DFT results

CaPbSe$_{2}$ (R-3m) by GLLB-SC => theoretical E$_{g}$ 2.6 eV
CaZnTeO$_{5}$ (C2/c) by DFT-HSE06 => theoretical E$_{g}$ 3.9 eV
BaMgPdCd (R3m) by r2SCAN+SOC => theoretical E$_{g}$ 0.0 eV
AgInGa (Ima2) by DFT-r2SCAN => theoretical E$_{g}$ 0.0 eV
TiZrSnS$_{6}$ (Cm) by HSE06+D3(BJ) => theoretical E$_{g}$ 1.0 eV
V2GaC (P63/mmc) by MS-PBEl => theoretical E$_{g}$ 0.0 eV
RbTlI2O6 (Pm) by BLYP => theoretical E$_{g}$ 3.0 eV
zirconium disulfide (ZrS$_{2}$) (Fd-3m) by DFT-HSE06 => theoretical E$_{g}$ 1.3 eV [observed: ZrS2 (1T, P-3m1): band gap 1.68 eV]
tetradymite-type Bi$_{2}$Te$_{2}$Se (R-3m) by HSE06+D3(BJ) => theoretical E$_{g}$ 0.4 eV [observed: band gap 0.3 eV (kawazulite, rhombohedral tetradymite-type, single crystal, 295 K, infrared reflectance with Kramers-Kronig analysis)]
ZrGa$_{2}$Al$_{3}$ (P-4m2) by DFT-r2SCAN => theoretical E$_{g}$ 0.0 eV
B2PN (I-42d) by DD-r2SCANH => theoretical E$_{g}$ 3.5 eV
SrMn$_{2}$C$_{2}$ (I4/mmm) by DFT-HSE06 => theoretical E$_{g}$ 0.0 eV
ScCu$_{2}$Ga (P4/mmm) by DFT-HSE06 => theoretical E$_{g}$ 0.0 eV
Co$_{2}$HfSi$_{2}$ (I4/mmm), +0.75% biaxial strain in the (100) plane by DFT-HSE06 => theoretical E$_{g}$ 0.0 eV
TiPt$_{3}$S$_{3}$Se$_{5}$ (Pm) by DFT (LDA) (remark: doubtful: the gap is so narrow that the bands may be crossed or inverted) => theoretical E$_{g}$ 0.0 eV
WPt$_{5}$ (P-62m), at 3 GPa by HSE12s => theoretical E$_{g}$ 0.0 eV
ordered KLiTe$_{0.25}$Se$_{0.75}$ (Pm) by CAM-B3LYP => theoretical E$_{g}$ 6.1 eV
BaNi2Si2O7 (I4/mmm) by HISS (remark: not the ground state) => theoretical E$_{g}$ 4.9 eV
8H-SiC (P63mc) by mTASK => theoretical E$_{g}$ 2.5 eV [observed: band gap 2.86 eV (8H, indirect, exciton gap)]
zinc metavanadate (ZnV$_{2}$O$_{6}$) (Amm2) by HSEsol => theoretical E$_{g}$ 3.2 eV [observed: ZnV2O6 (C2/m): band gap 2.09 eV (powder, diffuse reflectance)]
Zr$_{2}$TiSiO$_{8}$ (Imm2), on the lattice of Zr2TiGeO8 by DFT-HSE06 => theoretical E$_{g}$ 3.9 eV
ordered Cd$_{0.5}$Mg$_{0.5}$S$_{0.5}$Se$_{0.5}$ (R3m), -1.5% biaxial strain in the (0001) plane by DFT-HSE06 => theoretical E$_{g}$ 2.1 eV
LaSc$_{2}$Br$_{3}$At$_{6}$ (Cm) by DD-RSH-CAM => theoretical E$_{g}$ 2.4 eV
Ti2VMoN2 (Imm2), -2% uniaxial strain along [001] by HISS+SOC => theoretical E$_{g}$ 0.0 eV
SrPbCu$_{2}$As$_{2}$ (P-3m1), on the lattice of SrBaCu2As2 by BEEF-vdW => theoretical E$_{g}$ 0.0 eV
ordered Ba$_{0.5}$Sr$_{0.5}$ICl (R3m) by DFT-HSE06 => theoretical E$_{g}$ 5.5 eV
Mg$_{2}$SiSeS$_{3}$ (P1) by DFT-HSE06 => theoretical E$_{g}$ 3.7 eV
ZnAu2GeS4 (I-42m) by DFT-HSE06 => theoretical E$_{g}$ 0.7 eV
rock-salt zinc sulfide (Fm-3m) by optB88-vdW => theoretical E$_{g}$ 0.0 eV [observed: ZnS (phase not stated): band gap 3.6 eV (bulk)]
BaCuAs2 (R-3m) by DFT-HSE06 => theoretical E$_{g}$ 0.0 eV
LiMoOsGa (F-43m), on the lattice of LiMoOsAl by DFT-HSE06 => theoretical E$_{g}$ 0.0 eV
MgCd$_{3}$Zn$_{2}$Se$_{6}$ (P3m1), +2.4% biaxial strain in the (11-20) plane, other dimensions held by DD-r2SCANH => theoretical E$_{g}$ 2.1 eV